Formula; Space group; Case; Method; Result; observed
SnGe₃TeSe₃; Pm, No. 6; +0.8% equibiaxial strain in (001); rVV10; "unit-cell parameter a 4.598 Å; b 4.138 Å; lattice parameter c 11.61 Å; D_calc 5.270 g cm⁻³; mean nearest-neighbour distance 2.668 Å; shortest Te–X distance (X in the first shell) 2.813 Å"; -
AuCuIn2Sn6; C2; -; PBEsol; "unit-cell parameter a 6.486 Å; b 11.69 Å; lattice parameter c 6.289 Å; D_calc 8.377 g cm⁻³; mean nearest-neighbour distance 2.757 Å; β (conventional cell) 91.71 degrees"; -
orthorhombic TaLaO₄; -; +1.5% equibiaxial strain in (001); PBE; "unit-cell parameter a 4.032 Å; b 15.22 Å; lattice parameter c 5.596 Å; D_calc 7.426 g cm⁻³; mean nearest-neighbour distance 2.047 Å; shortest O–X distance (X in the first shell) 1.925 Å"; TaLaO4 (Cmc21): a = 3.931, b = 14.793, c = 5.618 Å (diffraction, on the paper's own axes)
In₃AlN₄ (indium aluminum nitride); Pm, No. 6; -1.5% equibiaxial strain in (001); r2SCAN; "unit-cell parameter a 5.474 Å; b 3.366 Å; lattice parameter c 6.049 Å; D_calc 6.369 g cm⁻³; mean nearest-neighbour distance 2.011 Å; shortest N–X distance (X in the first shell) 1.870 Å"; -
Zr₂Se₃S; Cm, No. 8; +0.5% equibiaxial strain in (100); PBE+D3(BJ); "unit-cell parameter a 13.53 Å; b 3.727 Å; lattice parameter c 6.444 Å; D_calc 5.245 g cm⁻³; mean nearest-neighbour distance 2.617 Å; shortest Zr–X distance (X in the first shell) 2.554 Å"; -
AlTi₄GeC₂; P6̄m2, No. 187; +1.2% equibiaxial strain in (0001); PBE; "unit-cell parameter a 3.115 Å; lattice parameter c 13.29 Å; D_calc 4.686 g cm⁻³; mean nearest-neighbour distance 2.303 Å; shortest Ge–X distance (X in the first shell) 2.769 Å; longest Ge bond length in the first coordination shell 3.115 Å"; -
Sn₂VS₂Se₄; Cm, No. 8; +0.75% equibiaxial strain in (001); PBE+D3(BJ); "unit-cell parameter a 19.73 Å; b 3.668 Å; lattice parameter c 5.620 Å; D_calc 5.458 g cm⁻³; mean nearest-neighbour distance 2.553 Å; shortest V–X distance (X in the first shell) 2.395 Å"; -
rock-salt InAs; Fm-3m; -; PBEsol; "unit-cell parameter a 5.654 Å; D_calc 6.971 g cm⁻³; mean nearest-neighbour distance 2.827 Å"; InAs (zincblende, F-43m): density 5.7 g/cm³ (298 K)
RuCoNiSi6; I4mm; -; PBE; "unit-cell parameter a 3.819 Å; lattice parameter c 16.96 Å; D_calc 5.200 g cm⁻³; mean nearest-neighbour distance 2.343 Å"; -
TaCrP₈ (tantalum chromium phosphide); C2, No. 5; -2% equibiaxial strain in (001); PBEsol; "unit-cell parameter a 5.161 Å; b 10.79 Å; lattice parameter c 5.837 Å; D_calc 5.236 g cm⁻³; mean nearest-neighbour distance 2.203 Å; shortest P–X distance (X in the first shell) 2.144 Å"; -
intermetallic Ni₃Sn₄; C2/m, No. 12; +1% equibiaxial strain in (001); PBE; "unit-cell parameter a 12.43 Å; b 4.142 Å; lattice parameter c 5.229 Å; D_calc 8.321 g cm⁻³; mean nearest-neighbour distance 2.616 Å; shortest Sn–X distance (X in the first shell) 2.570 Å"; "Ni3Sn4 (C2/m): a = 12.214, b = 4.06, c = 5.219 Å (diffraction, on the paper's own axes); unstrained Ni3Sn4 (C2/m): density 8.65 g/cm³ (298 K)"
Cu4O3; I41/amd; -3% biaxial strain in the (001) plane; PBE; "unit-cell parameter a 5.764 Å; lattice parameter c 10.16 Å; D_calc 5.945 g cm⁻³; mean nearest-neighbour distance 1.880 Å; shortest Cu–X distance (X in the first shell) 1.850 Å; longest Cu bond length in the first coordination shell 1.996 Å"; "unstrained Cu4O3 (I41/amd): a = 5.837, c = 9.932 Å; unstrained Cu4O3 (paramelaconite, tetragonal, I41/amd): density 6.04 g/cm³"
B2 GdAg; Pm3̄m, No. 221; -; LDA; "unit-cell parameter a 3.569 Å; D_calc 9.685 g cm⁻³; mean nearest-neighbour distance 3.091 Å"; a = 3.65 Å (CsCl type, 298 K)
SrFe₃Ni₆As₅ (strontium iron nickel arsenide); P6₃/mmc, No. 194; -; PBE; "unit-cell parameter a 6.988 Å; lattice parameter c 10.29 Å"; -
In₂AsSb; P4̄m2, No. 115; -; PBEsol; "unit-cell parameter a 4.462 Å; lattice parameter c 6.305 Å; D_calc 5.639 g cm⁻³; mean nearest-neighbour distance 2.703 Å"; -
orthorhombic TaNaO₃; Pnma, No. 62; +2% uniaxial deformation along [001]; PBE; "unit-cell parameter a 5.548 Å; b 7.861 Å; lattice parameter c 5.638 Å; D_calc 6.805 g cm⁻³; mean nearest-neighbour distance 2.097 Å; shortest Ta–X distance (X in the first shell) 1.994 Å"; "TaNaO3 (perovskite, Pnma): a = 3.881 Å (pseudocubic one-formula cell, on the paper's own axes); unstrained TaNaO3 (Pnma): density 7.127 g/cm³ (single crystal)"
intermetallic NdFe₅Ga₇; Imm2, No. 44; -; PBE; "unit-cell parameter a 5.073 Å; b 8.752 Å; lattice parameter c 8.738 Å"; -
Rb₂PdC₂ (rubidium palladium carbide); P3̄m1, No. 164; +0.75% equibiaxial strain in (0001); PBE; "unit-cell parameter a 5.497 Å; lattice parameter c 5.293 Å; D_calc 3.613 g cm⁻³; mean nearest-neighbour distance 2.199 Å; shortest C–X distance (X in the first shell) 1.274 Å; longest C bond length in the first coordination shell 1.274 Å"; unstrained Rb2PdC2 (P-3m1): a = 5.358, c = 5.289 Å (diffraction)
Hf₂Zr₃N₅ (hafnium zirconium nitride); I4/mmm, No. 139; -; PBEsol; "unit-cell parameter a 3.198 Å; lattice parameter c 22.70 Å; D_calc 10.02 g cm⁻³; mean nearest-neighbour distance 2.249 Å"; -
wurtzite GaAs; P6₃mc, No. 186; -; PBE; "unit-cell parameter a 4.050 Å; lattice parameter c 6.672 Å; D_calc 5.069 g cm⁻³; mean nearest-neighbour distance 2.484 Å; shortest Ga–X distance (X in the first shell) 2.484 Å; longest Ga bond length in the first coordination shell 2.496 Å"; "a = 3.989, c = 6.564 Å (powder); GaAs (cubic, F-43m): density 5.318 g/cm³ (300 K)"
Cd₂OTe; P3m1, No. 156; -; PBE; "unit-cell parameter a 4.078 Å; lattice parameter c 7.056 Å; D_calc 6.019 g cm⁻³; mean nearest-neighbour distance 2.391 Å; shortest Te–X distance (X in the first shell) 2.788 Å; longest Te bond length in the first coordination shell 2.901 Å"; -
HfZr₃O₈ (hafnium zirconium oxide); Amm2, No. 38; -0.5% equibiaxial strain in (001); PBE; "unit-cell parameter a 3.597 Å; b 7.190 Å; lattice parameter c 10.56 Å; D_calc 7.056 g cm⁻³; mean nearest-neighbour distance 2.069 Å; shortest Hf–X distance (X in the first shell) 2.059 Å"; -
VMgAsO₆; Cm, No. 8; -; r2SCAN; "unit-cell parameter a 9.514 Å; b 3.596 Å; lattice parameter c 6.580 Å; D_calc 3.735 g cm⁻³; mean nearest-neighbour distance 1.733 Å; β (conventional cell) 103.6 degrees"; -
HfTiFe₂H₂ (hafnium titanium iron hydride); Amm2, No. 38; -; PBE; "unit-cell parameter a 4.194 Å; b 2.987 Å; lattice parameter c 9.952 Å; D_calc 9.059 g cm⁻³; mean nearest-neighbour distance 1.870 Å; shortest Hf–X distance (X in the first shell) 2.119 Å"; -